Calculated properties

In the lab, Rb4Au6S5 (P-62c) shows a volume of 28.63 Å³/atom (diffraction). Within PET-OMat-S (machine-learned potential), rubidium gold sulfide (Rb4Au6S5) (P31m, No. 157) is found to have a volume of 33.0 Å³ per atom.
NaCa2LaTi4O12 (P-42m) (+1.6% biaxial strain in the (100) plane) was studied in MACE-MPA-0 (machine-learned potential), where its volume equals 11.9 Å³ per atom.
Within DFT-PBEsol, molybdenum zirconium nitride (MoZrN2) (P6_3/mmc, No. 194) is found to have a volume of 10.7 Å³ per atom.
Within PET-OMat-S (machine-learned potential), SnSi5Ge6 (P3m1) (+3% biaxial strain in the (0001) plane) is found to have a volume of 24.3 Å³ per atom.
Experiment gives unstrained AlSb (F-43m) a volume of 28.86 Å³/atom (diffraction). wurtzite AlSb (P63mc) (-1.5% biaxial strain in the (10-10) plane) was studied in DFT (LDA), where its volume equals 27.8 Å³ per atom.
As measured, unstrained MoN (P63mc) has a volume of 10.01 Å³/atom (diffraction). Within DFT-PBE, molybdenum nitride (MoN) (P6_3/mmc, No. 194) (-1.5% (0001) biaxial strain) is found to have a volume of 9.9 Å³ per atom.
Experimentally, unstrained LiH (Fm-3m) has a volume of 8.45 Å³/atom (diffraction). Within MACE-MPA-0 (machine-learned potential), rock-salt LiH (+1% (001) biaxial strain) is found to have a volume of 8.1 Å³ per atom.
GeSi4 (R-3m, No. 166) (-1.5% (0001) biaxial strain) was studied in GFN1-xTB (tight binding), where its volume equals 22.0 Å³ per atom.
Ta2Nb4Mn6Ni (R-3m) was studied in DFT-PBE, where its volume equals 14.2 Å³ per atom.
zirconium titanium oxide (ZrTi3O8) (Cmmm, No. 65) was studied in DFT-PBE, where its volume equals 11.3 Å³ per atom.
intermetallic Mo2RhNiAl4 (R-3m, No. 166) (at 12 GPa) was studied in DFT (r2SCAN), where its volume equals 13.0 Å³ per atom.
In the lab, unstrained WC (P-6m2) shows a volume of 10.38 Å³/atom (300 K, diffraction). Within DFT-PBEsol, tungsten carbide (WC) (P6_3mc, No. 186) (-2% (0001) biaxial strain) is found to have a volume of 12.2 Å³ per atom.
Experiment gives unstrained Ni5Ga3 (Cmmm) a volume of 11.92 Å³/atom (diffraction). Within WC, intermetallic Ni5Ga3 (Cmmm, No. 65) (+3% strain applied along the [100] axis) is found to have a volume of 11.6 Å³ per atom.
When CdI2 (P3m1) is measured, the volume is 35.47 Å³/atom (diffraction). CdI2 (R-3m) was studied in PBE+D3(BJ), where its volume equals 35.6 Å³ per atom.
In experiments on unstrained RbNbO3 (Amm2), the volume is 13.63 Å³/atom (300 K, diffraction). perovskite-type RbNbO3 (Amm2, No. 38) (-2.4% strain applied along the [001] axis) was studied in PET-OMat-S (machine-learned potential), where its volume equals 14.4 Å³ per atom.
Experimentally, GaP (F-43m) has a volume of 20.24 Å³/atom (diffraction). Within DFT (r2SCAN), gallium phosphide (GaP) (R-3m, No. 166) is found to have a volume of 20.3 Å³ per atom.
YCuOS (Pmm2, No. 25) (+2.4% (001) biaxial strain) was studied in DFT (r2SCAN), where its volume equals 17.4 Å³ per atom.
strontium hafnium titanium oxide (Sr3HfTiO7) (I4mm, No. 107) was studied in CHGNet 0.3.0 (machine-learned potential), where its volume equals 14.2 Å³ per atom.
Within MACE-MPA-0 (machine-learned potential), calcium lanthanum cobalt oxide (CaLaCo2O6) (Fm-3m, No. 225) is found to have a volume of 11.3 Å³ per atom.
Within vdW-DF, SbBr4 (Cmmm, No. 65) is found to have a volume of 36.7 Å³ per atom.
indium gallium oxide (InGa3O6) (R-3, No. 148) (ordered R-3 structure with 12% unlike-atom pairs) was studied in DFT-PBE, where its volume equals 10.8 Å³ per atom.
Experiment gives SiC (P63mc) a volume of 10.34 Å³/atom (diffraction). Within PET-MAD-S 1.6 (machine-learned potential), 2H-SiC is found to have a volume of 10.4 Å³ per atom.
mu-Ta7Fe6 (NSP calculation) was studied in DFT-PBE, where its volume equals 14.5 Å³ per atom.
Within DFT-PBEsol, barium strontium niobium oxide (BaSrNb2O6) (P4/mmm, No. 123) (remark: doubtful) is found to have a volume of 13.2 Å³ per atom.
Within PBE+U, strontium iron nickel fluoride (Sr2Fe2Ni5F18) (P-1, No. 2) is found to have a volume of 12.6 Å³ per atom.
Within DFT-PBE, Nb3AsP2 (Cm, No. 8) (ordered Cm structure with 42% unlike-atom pairs) is found to have a volume of 16.5 Å³ per atom.
Within PBEsol+D3(BJ), Ca2SbI (P3m1) is found to have a volume of 35.9 Å³ per atom.
Within DFT-PBE, VNbC2 (P-6m2) (-3% biaxial strain in the (0001) plane) is found to have a volume of 9.9 Å³ per atom.
Within DFT-PBE, niobium titanium oxide (NbTi3O8) (C222, No. 21) is found to have a volume of 12.1 Å³ per atom.
Within DFT (r2SCAN), intermetallic NbHg (Pmma, No. 51) is found to have a volume of 19.0 Å³ per atom.
Experiment gives BiPd (P63/mmc) a volume of 22.04 Å³/atom (diffraction). BiPd (P63/mmc) was studied in PET-MAD-S 1.6 (machine-learned potential), where its volume equals 22.6 Å³ per atom.
Within DFT-PBEsol, MoGeSi (P4/mmm, No. 123) (+0.75% (001) biaxial strain) is found to have a volume of 14.2 Å³ per atom.